Calculated properties

[PBE] ordered Si0.5Ge0.5 [P3m1]: volume = 22.1 Å3/atom
[r²SCAN] ordered Ta0.5Nb0.5C [C2/m], -0.8% uniaxial strain parallel to [001]: maximum distance from Ta to its first-shell neighbors = 2.235 Å, mean ε_trans = 0.199 %
[PBE] Na4TeO5 [P-1], -1.2% biaxial strain in the (100) plane: maximum distance from Na to its first-shell neighbors = 2.695 Å, strain perpendicular to the (100) plane = 0.535 %
[PBE] HfZrTi2O8 [C222], +3% biaxial strain in the (001) plane (remark: doubtful): orientationally averaged effective hole mass (harmonic average) = 3.522 m0
[PBE] Ga1 N1 [P6_3/mmc] (remark: doubtful: it includes the strain energy of another functional's geometry): heat of formation = 0.08 eV per atom; vs observed: Ga1 N1 (P63mc): formation enthalpy = -37.7 kcal/mol (N2 equilibrium pressure)
[PBEsol] InGaS2Te [Imm2]: theoretical electronic band gap = 1.72 eV
[PET-OMAD-S (machine-learned potential)] ordered Ga0.875Al0.125Sb [P3m1]: C44 = 22.59 GPa
[PBE] cubic SrF2, P = 6 GPa: volume = 15.5 Å3/atom; vs observed: SrF2 (Fm-3m) at ambient pressure: volume = 16.26 Å³/atom (diffraction)
[HSE06@PBE] F4 Sn1 Sr1 [R-3m]: theoretical electronic band gap = 4.60 eV
[SevenNet-0 (machine-learned potential)] ordered InTe0.5Se0.5, free-standing 2D crystal, biaxial strain ε_∥ = -1.5%: elastic strain energy = 3.019 meV atom⁻¹, mean in-plane stress (σ_xx + σ_yy)/2 (negative in compression) = -0.851 N/m
[MACE-MPA-0 (machine-learned potential)] Cd3 Pd1 [Pm-3m]: heat of formation = -0.23 eV per atom
[PBE+U] O8 W1 Zn6 [Fm-3m] (remark: doubtful): G_VRH = 42.15 GPa, E_Hill = 112.7 GPa, C11 = 147.5 GPa, C12 = 98.77 GPa, C44 = 60.86 GPa, Poisson's ratio ν_H in the Hill approximation = 0.337
[PBE] Bi5 Pd3 Rh3 Sb1 [Cm], -1.2% uniaxial strain parallel to [010]: length of lattice vector a = 13.62 Å, unit-cell parameter b = 4.196 Å, cell parameter along the c axis = 9.291 Å, ρ = 11.26 g/cc, average nearest-neighbour interatomic distance = 2.771 Å, minimum first-shell distance around Rh = 2.720 Å
[PET-OMat-S (machine-learned potential)] ordered Ge0.2Si0.8C [R3m]: heat of formation = -0.12 eV per atom
[rSCAN] ordered Sn0.5Ge0.5Se [P4/mmm]: volume = 24.8 Å3/atom
[WC] Nb1 Se2, free-standing 2D crystal: heat of formation = -0.83 eV per atom
[PBEsol] 3C-SiC [F-43m], +2% biaxial strain in the (111) plane, other dimensions held: wavenumber of the lowest-lying optical phonon at the Brillouin zone centre (negative if imaginary) = 743.5 cm⁻¹, mean electronic dielectric constant ε_∞ = 7.193, long-wavelength refractive index n_∞ averaged over polarisation directions = 2.682, Δn (n_e − n_o) = -0.032; vs observed: unstrained SiC (3C, F-43m): electronic permittivity = 6.5, refractive index = 2.6916 (at 498 nm); unstrained SiC (hexagonal (synthetic moissanite), P63mc): size of the birefringence = 0.043 (single crystal, at 589 nm)
[HSE06@PBE] ordered W0.75Mo0.25O3 [I4mm], -0.5% equibiaxial strain in (001): theoretical electronic band gap = 2.00 eV
[PBE] ordered Ba0.5Sr0.5TiO3 [Fm-3m], -2% uniaxial strain parallel to [001]: ρ = 5.502 g/cc, average nearest-neighbour interatomic distance = 2.144 Å, minimum first-shell distance around O = 1.955 Å, maximum distance from O to its first-shell neighbors = 2.005 Å, mean ε_trans = 0.529 %
[PBEsol] GeSi3 [Cm], +1.5% uniaxial strain along [100]: maximum distance from Si to its first-shell neighbors = 2.434 Å, mean ε_trans = -0.316 %
[PET-OMAD-S+D3(BJ) (machine-learned potential)] Bi1 C2 Nb1 [P6_3mc], P = 1 GPa: volume = 17.2 Å3/atom
[PW91] Pt1 Se1 Te1 [P3m1]: volume = 23.3 Å3/atom
[LDA] Sc2GaAlO6 [P-6m2], at 4 GPa: volume = 10.2 Å3/atom
[SevenNet-l3i5 (machine-learned potential)] Co1 Ni1 Sn8 [C222] (remark: without LO-TO splitting): highest optical phonon frequency at Γ = 151 cm⁻¹